Calculated properties

Crystal, Symmetry, Case, Theory, Result, experimental value
intermetallic TiNi4Al5, "P4/mmm, No. 123", "cobalt substitutional on nickel (Co(Ni)) (site 2 of 2), 1 out of 16", r²SCAN, lattice constant a 2.848 Å; lattice constant c 15.49 Å; mean distance from the doped site to its 8 nearest neighbours 2.465 Å; change in volume per atom -0.156 %, -
intermetallic PtCu5Zn6, "Immm, No. 71", -, GGA-PBEsol, lattice constant a 3.809 Å; lattice constant b 6.944 Å; lattice constant c 11.47 Å; density 9.902 g/cm³; mean distance to the nearest neighbour 2.545 Å; shortest distance between two atoms 2.528 Å, -
Y2Sc4O9, Cm, "La substituting for Sc (site 3 of 4), 1 in 8", HSE06, lattice constant a 13.61 Å; lattice constant b 3.415 Å; lattice constant c 8.379 Å; mean distance from the doped site to its 6 nearest neighbours 2.401 Å; change in volume per atom 6.177 %, -
tetragonal SrMoO4, -, "barium substitutional on strontium (Ba(Sr)), 1 out of 8", r²SCAN, lattice constant a 5.439 Å; lattice constant c 12.08 Å; mean distance from the doped site to its 8 nearest neighbours 2.701 Å; change in volume per atom 1.839 %, -
intermetallic CaAu10Ag2, "P-1, No. 2", -, r²SCAN, lattice constant a 5.625 Å; lattice constant b 7.127 Å; lattice constant c 7.282 Å, -
intermetallic Zr6NiGa2, "P-62m, No. 189", -, r²SCAN, lattice constant a 7.820 Å; lattice constant c 3.387 Å, -
stannite Cu2HgSnSe4, "I-42m, No. 121", "silicon substitutional on tin (Si(Sn)), 1 out of 5", r²SCAN, lattice constant a 5.841 Å; lattice constant c 11.37 Å; mean distance from the doped site to its 4 nearest neighbours 2.326 Å; change in volume per atom -1.766 %, -
B2 TaRu, -, -, r²SCAN, lattice constant a 3.159 Å; density 14.86 g/cm³; mean distance to the nearest neighbour 2.736 Å; mean distance from Ta to its 8 nearest neighbours 2.736 Å, "a = 3.187 Å (diffraction); TaRu (L1_0, P4/mmm): density 14.83 g/cm³"
indium aluminum antimonide (In4Al3Sb7), "Cm, No. 8", -, r²SCAN, lattice constant a 19.69 Å; lattice constant b 4.518 Å; lattice constant c 11.05 Å, -
cadmium mercury zinc sulfide (CdHgZnS3), "P2_1, No. 4", -, HSE06, lattice constant a 7.030 Å; lattice constant b 6.616 Å; lattice constant c 7.032 Å; density 5.562 g/cm³; mean distance to the nearest neighbour 2.418 Å; β of the conventional cell 120.0 °, -
Ta2MoZn2, P4/mbm, -, r²SCAN, lattice constant a 6.755 Å; lattice constant c 3.447 Å; mean distance from Zn to its 9 nearest neighbours 2.624 Å, -
As1 Ba1 Bi1 Ca1 Cd1, "Cmc2_1, No. 36", -, r²SCAN, lattice constant a 4.614 Å; lattice constant b 18.81 Å; lattice constant c 7.329 Å; density 5.991 g/cm³; mean distance to the nearest neighbour 3.015 Å; shortest distance between two atoms 2.823 Å, -
intermetallic Ru4Rh, "P-3m1, No. 164", "platinum substitutional on ruthenium (Pt(Ru)) (site 1 of 4), with 12.5% platinum", r²SCAN, lattice constant a 2.709 Å; lattice constant c 21.61 Å; mean distance from the doped site to its 12 nearest neighbours 2.741 Å; change in volume per atom 1.449 %, -
Ge5Si11, Cm, "Pb substituting for Si (site 11 of 11), 1 in 22", r²SCAN, lattice constant a 25.69 Å; lattice constant b 3.928 Å; lattice constant c 6.803 Å; mean distance from the doped site to its 4 nearest neighbours 2.577 Å; change in volume per atom 2.404 %, -
B1 La2 Pd6 Sn1, "C2/m, No. 12", -, r²SCAN, lattice constant a 10.06 Å; lattice constant b 5.807 Å; lattice constant c 7.461 Å, -
anti-CdCl2-type Cs2O, -, -, r²SCAN, lattice constant a 4.204 Å; lattice constant c 20.22 Å; density 4.536 g/cm³; mean distance to the nearest neighbour 2.861 Å; shortest distance between two atoms 2.861 Å, "a = 4.256, c = 18.99 Å (anti-CdCl2 type, single crystal, single-crystal X-ray diffraction), density 4.65 g/cm³ (hexagonal, 298 K)"